Simulation summary

r²SCAN predicts that TaTiN2 (Pmn21) (on the lattice of TaWN2) has an electronic DOS in a window of about ±0.2 eV centered on the Fermi energy of 0.584 states/eV per atom. HSE predicts that Ti3ZrC2As2 (P3m1) (on the lattice of Ti3TaC2As2) has an electronic DOS in a window of about ±0.2 eV centered on the Fermi energy of 0.506 states/eV per atom. LDA gives Ti3Mo3IrCu (#146) an electronic DOS in a window of about ±0.2 eV centered on the Fermi energy of 0.796 states/eV per atom. vdW-DF-cx gives Pt3IrSi2 (Cm) an electronic DOS in a window of about ±0.2 eV centered on the Fermi energy of 0.184 states/eV per atom. WC gives ZrNiCuAl (P-6m2) an electronic DOS in a window of about ±0.2 eV centered on the Fermi energy of 0.624 states/eV per atom and an energy relative to the F-43m phase of 8.99 meV per atom. GGA-PBEsol predicts that L12 Cu3Pt has an electronic DOS in a window of about ±0.2 eV centered on the Fermi energy of 0.494 states/eV per atom, an average band velocity magnitude at EF of 4.933 10⁵ m/s, a VRH shear modulus G of 62.16 GPa, an isotropic Young's modulus in the Voigt–Reuss–Hill (VRH) scheme of 169.2 GPa, a C11 of 247.4 GPa and a C12 of 180.1 GPa. GGA-PBEsol gives A15 Nb3Ge (#223) (+1.5% strain applied along the [001] axis) an electronic DOS in a window of about ±0.2 eV centered on the Fermi energy of 1.257 states/eV per atom and a σ_uniaxial (tensile > 0) of 1.968 GPa. Measurements on unstrained CoPd3 (phase not stated) find an ordered moment of 1.92 μB (for Co, neutron diffraction). SOGGA gives CoPd3 (#123) (under biaxial strain of -2% in the (001) plane) an electronic DOS in a window of about ±0.2 eV centered on the Fermi energy of 0.964 states/eV per atom, an average band velocity magnitude at EF of 3.850 10⁵ m/s, a near-EF spin polarization of -47.95 %, a maximum atom-resolved spin moment of 1.983 μB, a strain energy of 7.951 meV per atom and a mean in-plane stress (negative in compression) of -5.337 GPa. HSE predicts that Ti2S (P-3m1) has an electronic DOS in a window of about ±0.2 eV centered on the Fermi energy of 0.253 states/eV per atom and an average band velocity magnitude at EF of 2.995 10⁵ m/s. LDA gives NiCu (#141) an electronic DOS in a window of about ±0.2 eV centered on the Fermi energy of 1.389 states/eV per atom and an average band velocity magnitude at EF of 1.667 10⁵ m/s. PBEsol+SOC predicts that Au2ZrAl (#123) (remark: doubtful) has an electronic DOS in a window of about ±0.2 eV centered on the Fermi energy of 0.648 states/eV per atom. HSE predicts that Ca3ZnAl3Ga2 (P-62m) (on the lattice of Ca3ZnAl3Sn2) has an electronic DOS in a window of about ±0.2 eV centered on the Fermi energy of 0.382 states/eV per atom. r²SCAN predicts that HfVB2 (#38) has an electronic DOS in a window of about ±0.2 eV centered on the Fermi energy of 0.404 states/eV per atom, an average band velocity magnitude at EF of 4.179 10⁵ m/s, a polarization-averaged intraband plasma energy of 4.312 eV and a mean ρ0 × λ over crystal directions of 11.96 10⁻¹⁶ Ω m². r²SCAN predicts that SrAg2PbS4 (#23) (same cell size and shape as SrAg2GeS4) has an electronic DOS in a window of about ±0.2 eV centered on the Fermi energy of 0.490 states/eV per atom. LAK gives TiPtCu2 (#63) an electronic DOS in a window of about ±0.2 eV centered on the Fermi energy of 0.748 states/eV per atom. r²SCAN+SOC predicts that TiSnTe4 (#156) (under biaxial strain of -1.5% in the (0001) plane) has an electronic DOS in a window of about ±0.2 eV centered on the Fermi energy of 0.432 states/eV per atom. r²SCAN gives Ta4Nb3W (#123) an electronic DOS in a window of about ±0.2 eV centered on the Fermi energy of 1.226 states/eV per atom. r²SCAN predicts that YScP2 (#166) has an electronic DOS in a window of about ±0.2 eV centered on the Fermi energy of 0.095 states/eV per atom, a VRH shear modulus G of 65.94 GPa, an isotropic Young's modulus in the Voigt–Reuss–Hill (VRH) scheme of 160.8 GPa, a C11 of 179.1 GPa, a C12 of 48.21 GPa and a C13 of 58.98 GPa. Experimentally, CeAg2In (Fm-3m) has an ordered moment of 0.97 μB (L21 type (Heusler), for Ce, 2.2 K, neutron diffraction). r²SCAN gives CeAg2In Heusler compound an electronic DOS in a window of about ±0.2 eV centered on the Fermi energy of 0.546 states/eV per atom, an average band velocity magnitude at EF of 4.191 10⁵ m/s, a near-EF spin polarization of 31.16 % and a maximum atom-resolved spin moment of 0.967 μB. r²SCAN predicts that Cd2SnSiAs4 (#121) (+3.6% strain applied along the [100] axis) has an electronic DOS in a window of about ±0.2 eV centered on the Fermi energy of 0.052 states/eV per atom, a strain energy of 5.096 meV per atom and a σ_uniaxial (tensile > 0) of 1.805 GPa. When MnPd2In (Fm-3m) is measured, the ordered moment is 4.3 μB (for Mn, by neutron diffraction). LAK gives MnPd2In (#225) an electronic DOS in a window of about ±0.2 eV centered on the Fermi energy of 0.395 states/eV per atom, an average band velocity magnitude at EF of 8.778 10⁵ m/s, a near-EF spin polarization of -16.81 % and a maximum atom-resolved spin moment of 4.191 μB. GGA-PBEsol gives PtNi4 (I4/m) an electronic DOS in a window of about ±0.2 eV centered on the Fermi energy of 1.488 states/eV per atom, a near-EF spin polarization of -73.27 % and a maximum atom-resolved spin moment of 0.667 μB. MS-PBEl predicts that Ti6C (#65) (same cell size and shape as Ti6O) has an electronic DOS in a window of about ±0.2 eV centered on the Fermi energy of 0.755 states/eV per atom. r²SCAN-L predicts that Pd3CuIn2 (P4/mmm) has an electronic DOS in a window of about ±0.2 eV centered on the Fermi energy of 0.391 states/eV per atom.